DFT results

At the PET-OMat-S (machine-learned potential) level, a sheet of WMoS2Se2 (+1.5% biaxial strain in its plane) (remark: without LO-TO splitting) shows a highest phonon wavenumber at q = 0 (without LO–TO splitting) of 391 cm^-1.
According to HSE06@PBE, antifluorite Li2Te [Fm-3m, #225] (at p = 2 GPa) has a computed electronic band gap of 3.03 eV.
According to GFN1-xTB (tight binding), Ga3AlN4 [Cm] (+3% biaxial strain in the (100) plane) has a cell volume per atom of 13.4 Å3/atom.
Experiment gives ZrSe2 (P-3m1) a band gap of 1.2 eV. According to DFT (LDA), ZrSe2 [P42/nmc, #137] has a computed electronic band gap of 0.31 eV.
According to MACE-MPA-0 (machine-learned potential), RuNiSi4 [R-3m, #166] has a compression modulus of 156 GPa.
At the DFT-r2SCAN level, MoTaCSi [R3m] shows a DOS within ~0.2 eV of EF of 0.769 states/eV per atom and a mean carrier speed at the Fermi energy of 3.899 10⁵ m/s.
According to HSE03, a sheet of WMoS4 (+1% uniaxial strain in its plane, at right angles to a shortest lattice vector) has a computed electronic band gap of 2.14 eV.
As measured, unstrained BN (hexagonal, P63/mmc) has a highest zone-centre phonon of 1370 cm⁻¹ (Lorentz oscillator parameters from literature infrared data). At the DFT-PBE level, w-BN ((0001) biaxial strain, ε = -0.75%) (remark: without LO-TO splitting) shows a highest phonon wavenumber at q = 0 (without LO–TO splitting) of 1120 cm^-1.
Experiment gives GaN (P63mc) a band gap of 3.5 eV (bulk). At the GW (G0W0 from PBEsol) level, wurtzite GaN shows a computed direct gap Eg,dir of 2.849 eV.
Experimentally, H2MnO2 (trigonal, P-3m1) has an ordered moment of 4.9 μB (for Mn, 4.2 K). At the PBE0 level, H2MnO2 [C2/m, #12] shows a largest on-site spin moment of 4.318 Bohr magnetons.
At the DFT (LDA) level, InScMn2O6 [P-3m1, #164] ((0001) biaxial strain, ε = -1.2%) shows a computed electronic band gap of 0.00 eV.
According to r2SCAN+D3(BJ)-ATM, SrHgPI [Pmm2] (remark: without LO-TO splitting) has a highest phonon wavenumber at q = 0 (without LO–TO splitting) of 336 cm^-1.
According to DFT-r2SCAN, ordered Sn0.5Si0.5O2 [P21/c, #14] ((001) biaxial strain, ε = -1.2%) has an electron band mass of 0.32 m₀.
According to MACE-MPA-0 (machine-learned potential), Ru3Ni2 [P-3m1, #164] (remark: without LO-TO splitting) has a highest phonon wavenumber at q = 0 (without LO–TO splitting) of 238 cm^-1.
According to DFT-r2SCAN, TaWC2 [C2/m, #12] (+4.5% shear deformation between [001] and [010]) has a DOS within ~0.4 eV of EF of 0.370 states/eV per atom, an E_strained − E_unstrained of 8.466 meV per atom and a stress in shear of 6.314 GPa.
At the optB88-vdW level, Zr2Ti2Si3Ge [Pm, #6] (+0.75% shear deformation between [100] and [001]) shows a DOS within ~0.2 eV of EF of 0.282 states/eV per atom.